Simulation summary

formula & space group & case & functional & remark & result & lab value \\
\hline
B2 WMo & Pm-3m & +1% biaxial strain in the (001) plane & EAM (force field) & - & energy difference ΔE with respect to the unstrained lattice 5.266 meV per atom; direction-averaged in-plane stress σ$_{ip}$ (positive for tension) 5.270 GPa & - \\
UCu$_2$Si$_2$ & I4/mmm, No. 139 & - & HISS & doubtful: the run may have ended in a false, metastable or unconverged electronic or spin state & DOS within ~0.4 eV of E$_F$ 0.207 states/eV per atom; spin polarisation of the electronic states near the Fermi level 7.00 %; largest on-site spin moment 2.510 μB & ordered moment = 2 μB (for U, neutron powder diffraction) \\
MgTiRh4Zn2 & P4/mmm & - & PET-OMAD-S (machine-learned potential) & - & second-order elastic constant C$_{44}$ 98.70 GPa; Hill-averaged Poisson ratio 0.305; speed of sound (longitudinal, polycrystalline) 5.452 km/s; speed of sound (shear waves, polycrystal) 2.889 km/s; elastic Debye temperature θ$_D$ 402.2 K & - \\
Mg2IrZnO6 & R3 & - & GGA-PBEsol & - & cell volume per atom 10.5 Å³/atom & - \\
Fe$_4$NiGa$_2$ & R$\bar{3}$m, No. 166 & +1.5% biaxial strain in the (0001) plane, other dimensions held & GGA-PBEsol & - & DOS within ~0.2 eV of E$_F$ 0.521 states/eV per atom; spin polarisation of the electronic states near the Fermi level 3.24 %; largest on-site spin moment 2.211 μB; direction-averaged in-plane stress σ$_{ip}$ (positive for tension) 6.712 GPa & - \\
Sc2Rh4PbAl & P4/mmm & - & MACE-MPA-0 (machine-learned potential) & - & cell volume per atom 16.3 Å³/atom & - \\
AgSn$_2$Se$_3$ & C2/c, No. 15 & - & MACE-MPA-0 (machine-learned potential) & - & cell volume per atom 24.9 Å³/atom & - \\
Cs2MnF2Br4 & I4/mmm & on the lattice of Cs2MnF2Cl4 & PBEsol+DMFT & - & largest screened d-shell local moment in the paramagnetic phase 3.216 μB; largest instantaneous d-electron local moment 3.404 μB & - \\
Ge4SeTe3 & Cm & -3.6% biaxial strain in the (001) plane & SG4 & - & energy difference ΔE with respect to the unstrained lattice 14.37 meV per atom; direction-averaged in-plane stress σ$_{ip}$ (positive for tension) -2.910 GPa & - \\
Li$_6$PO$_5$I & F$\bar{4}$3m, No. 216 & +1% biaxial strain in the (001) plane & r²SCAN & - & cell volume per atom 11.5 Å³/atom & - \\
ScAuTe$_2$ & R$\bar{3}$m, No. 166 & on the lattice of ScInTe2 & r²SCAN & - & second-order elastic constant C$_{44}$ -182.3 GPa & - \\
MnPd8 & I4/mmm & no spin & GGA-PBEsol & - & cell volume per atom 14.1 Å³/atom & - \\
YSc$_2$InC & P4/mmm, No. 123 & - & HSE & without LO-TO splitting & highest optical phonon frequency at Γ 466 cm⁻¹ & - \\
BaZnGe2O6 & R-3 & - & r²SCAN & - & cell volume per atom 14.2 Å³/atom & - \\
Hf$_4$Pd$_2$AgAu$_5$ & I4mm, No. 107 & I4mm order with 10% unlike pairs & GGA-PBEsol & - & cell volume per atom 17.5 Å³/atom & - \\
BaReF$_6$ & R$\bar{3}$, No. 148 & - & HSE & doubtful: it includes the strain energy of another functional's geometry & formation enthalpy -2.97 eV per atom & - \\
Cu$_2$SiSe$_3$ & Cc, No. 9 & +4.5% biaxial strain in the (100) plane & PET-OMat-S (machine-learned potential) & - & energy difference ΔE with respect to the unstrained lattice 32.95 meV per atom; direction-averaged in-plane stress σ$_{ip}$ (positive for tension) 5.077 GPa & - \\
Mn2PbAl & P4/mmm & - & HLE17 & doubtful: the cells may differ in a second way, such as a distortion that only some of them made, so their differences needn't come from the stated change & largest on-site spin moment 3.713 μB & - \\
Ca4SbS2Cl & I4/mmm & - & r²SCAN & - & cell volume per atom 26.2 Å³/atom & - \\
scandium monoantimonide & Pm$\bar{3}$m, No. 221 & - & r²SCAN & doubtful & mean Fermi speed 2.999 10⁵ m/s & - \\
C$_{14}$H$_{24}$N$_2$NiO$_{15}$P$_4$ & C2/c, No. 15 & -1% biaxial strain in the (001) plane & HSE & - & net magnetic moment μ 0.03 μB/atom & - \\
TiRhCoCd & F$\bar{4}$3m, No. 216 & - & PET-OMat-S (machine-learned potential) & - & cell volume per atom 14.8 Å³/atom & - \\
YFeIn & C2/m, No. 12 & at 2 GPa & GGA-PBEsol & - & lattice parameter a 12.81 Å; cell parameter along the b axis 3.787 Å; c lattice constant 5.056 Å; volumetric mass density 7.223 g/cm^3; average distance from each atom to its closest neighbor 2.497 Å; min. In–1NN distance 2.664 Å & - \\
NpAsTe & P4/nmm, No. 129 & - & GGA-PBEsol & - & cell volume per atom 23.8 Å³/atom & - \\
BiAlPAs & Cm & - & GGA-PBEsol & - & cell volume per atom 26.8 Å³/atom & - \\
calcium selenite & P2$_1$/c, No. 14 & +1.5% biaxial strain in the (010) plane, other dimensions held & HLE17 & - & calculated VBM–CBM gap 5.01 eV & - \\
delafossite LaCuO2 & R-3m & +1.6% biaxial strain in the (10-10) plane & r²SCAN & - & energy difference ΔE with respect to the unstrained lattice 5.411 meV per atom; direction-averaged in-plane stress σ$_{ip}$ (positive for tension) 2.946 GPa & - \\
TaW2Ti4Cr2 & C2/m & - & MACE-MPA-0 (machine-learned potential) & - & compression modulus 164 GPa & - \\
SnSi2O6 & C222 & +2.4% biaxial strain in the (001) plane & rigid-ion Morse (force field) & - & energy difference ΔE with respect to the unstrained lattice 5.591 meV per atom; direction-averaged in-plane stress σ$_{ip}$ (positive for tension) 2.196 GPa & - \\
MgGeZnSe$_3$ & P3m1, No. 156 & at 1.5 GPa & r²SCAN & - & cell volume per atom 20.2 Å³/atom & - \\
BaPb$_2$Sc$_4$O$_9$ & R$\bar{3}$m, No. 166 & - & WC & - & calculated VBM–CBM gap 2.01 eV & - \\
SrLa$_2$HfO$_6$ & R$\bar{3}$, No. 148 & - & HSE & - & second-order elastic constant C$_{33}$ 152.2 GPa; second-order elastic constant C$_{44}$ 46.12 GPa; Hill-averaged Poisson ratio 0.266; speed of sound (longitudinal, polycrystalline) 5.088 km/s; speed of sound (shear waves, polycrystal) 2.873 km/s; elastic Debye temperature θ$_D$ 378.9 K & - \\